DFT results

SSnTe (P3m1) was studied in r2SCAN+D3(BJ) (remark: doubtful: it includes the strain energy of another functional's geometry), where its ΔHf equals -0.27 eV per atom. Within PBEsol, Li4Cu3AgS4 (I-42m) is found to have a ΔHf of -0.72 eV per atom. Within r2SCAN, the (001) surface of wilkmanite (Ni₃Se₄) (C2/m) (5.3 Å thick) is found to have a WF of 5.41 eV. The (110) surface of zinc-blende GaAs (F-43m) (16.3 Å film) was studied in bond-order (force field), where its γ_surf equals 1.09 J m⁻². When it is measured, the surface energy is 0.86 J/m² (zinc-blende, (110) face). BCT-OZn(110) (13.7 Å thick) was studied in r2SCAN+D3(BJ), where its γ_surf equals 1.31 J m⁻². The (100) surface of LaPd2As2 (I4/mmm) (8.5 Å film) was studied in LDA (remark: doubtful), where its density of states within about 0.2 eV of the Fermi energy equals 0.504 states/eV per atom. half-Heusler NiSiTi was studied in PBEsol, where its lowest zone-center optical phonon frequency (negative if imaginary) equals 305.1 1/cm and its extraordinary minus ordinary refractive index equals 0.000. Within LDA, BiInIr(110) (F-43m) (6.8 Å thick) is found to have an average nearest-neighbour interatomic distance of 2.719 Å, a distance between the top and bottom atomic planes of the slab of 4.758 Å and a shortest interatomic distance of 2.646 Å. Pt substituting for Co in CoNiSi4 (R-3m) (1 in 4) was studied in PBEsol, where its substitutional energy equals 0.73 eV. Within rev-vdW-DF2, Cr substituting for Mo in NbMoS2Se2 (P-6m2) (1 in 4) is found to have a substitutional energy of 0.77 eV. Th2S3-type O₃Ti₂(100) (15.8 Å thick) was studied in LDA, where its WF equals 5.17 eV. As measured, O3Ti2 (R-3c) has a work function of 3.9 eV (single crystal, (10-12) face, UHV cleaved). A sheet of AlCl3 (C2/m) (1 layer) was studied in r2SCAN+D3(BJ) (remark: doubtful), where its hole eff. mass (directional harmonic avg.) equals 1.912 m_0. A neutral Ag-on-Na antisite in NaAgSe (P4/nmm) (24-atom cell, from the pure elements) was studied in LDA, where its defect formation energy equals 1.98 eV. Within r2SCAN, Ge₂NiPd(010) (Pmc2₁) (6.0 Å thick) is found to have a γ_surf of 1.54 J m⁻². Within PBEsol, AlCHf₃ (Cmcm) is found to have a ΔHf of -0.64 eV per atom. Within LDA, substitutional mercury on the zinc site in CdSe₂Zn (R3m) (1 out of 7) is found to have a calculated width of the largest electronic gap close to EF of 0.457 eV and a calculated energy gap between occupied and unoccupied states of 0.457 eV. In experiments on undoped CdSe2Zn (alloy, F-43m), the band gap is 2.1 eV (experimental value quoted from Adachi's 2009 compilation). AlN(10-10) (13.5 Å thick) was studied in PBE, where its E_vac − E_VBM equals 5.65 eV. Experiment gives AlN (P63mc) an ionisation energy of 9.5 eV (air-exposed epitaxial film, unchanged after sputter and anneal, synchrotron ARUPS). Al₅As₆GaInP (Cm) was studied in PBEsol, where its hole eff. mass (directional harmonic avg.) equals 0.202 m_0. The neutral oxygen vacancy (next to 1 Ti and 1 Zr) in Ba₃O₉Ti₂Zr (Cmm2) (pure-element reservoirs, 30-atom supercell) was studied in PBEsol, where its defect formation energy equals 5.99 eV. Within PBEsol, substitutional indium on the cadmium site (site 2 of 2) in Cd₄MgO₅ (C2/m) (1 out of 12) is found to have a substitutional energy of -0.86 eV. Within r2SCAN+D3(BJ)-ATM, a neutral copper interstitial in Ag₁₀PS₈Sb (Cm) (pure-element reservoirs, 40-atom supercell) (remark: doubtful: it includes the strain energy of another functional's geometry) is found to have a defect formation energy of 1.01 eV. Ca₂IN(11-20) (R-3m) (5.6 Å thick) was studied in HSE06@PBE, where its electron affinity χ equals 2.27 eV. GeMg₄N₈Si₃ (P1) was studied in SevenNet-l3i5+D3(BJ) (machine-learned potential), where its vt (polycrystal) equals 5.270 km/s and its Debye characteristic temperature from elastic data equals 787.0 K. Within PBE, AlIn₃N₂P₂ (Cm) is found to have an avg. distance from In to its 2 NNs of 2.244 Å and an avg. distance from Al to its 2 NNs of 1.949 Å. Substitutional antimony on the tantalum site in a sheet of Se₂Ta (25% Sb doping) was studied in PBEsol (remark: doubtful), where its density of states within about 0.4 eV of the Fermi energy equals 0.457 states/eV per atom. Within PBEsol, the (11-20) surface of NiAs-type CrTe (P63/mmc) (6.2 Å film) is found to have a total magnetic moment per atom of 2.00 Bohr magnetons per atom. Within LDA, a 2D slab of 1T-Se₂Sn (P-3m1) (3 monolayers) is found to have an electron effective mass m* of 0.44 m_0. A 2D slab of PS₃Ti (R-3) (3 monolayers) was studied in LDA, where its DOS at the Fermi level equals 0.703 states/eV per atom. wurtzite-derived N₂SiZn was studied in PBE, where its lattice parameter a equals 5.283 Å, its b equals 6.310 Å, its cell length c equals 5.072 Å, its crystallographic density Dx equals 4.772 g cm⁻³, its average nearest-neighbour interatomic distance equals 1.828 Å and its shortest interatomic distance equals 1.748 Å. In experiments on it, a = 5.246, b = 6.28, c = 5.022 Å (powder XRD, on the paper's own axes). The (110) surface of LaBi2 (Cmce) (4.6 Å film) was studied in vdW-DF-cx (remark: doubtful: it includes the strain energy of another functional's geometry), where its γ_surf equals 0.65 J m⁻². Within Tersoff (force field), GaN(10-10) (5.5 Å thick) is found to have a γ_surf of 1.88 J m⁻². Within PET-OMat-S (machine-learned potential), substitutional silicon on the aluminum site (site 2 of 2) in Al₂NbRu₄Ti (P4/mmm) (1 out of 8) is found to have a substitutional energy of -0.48 eV.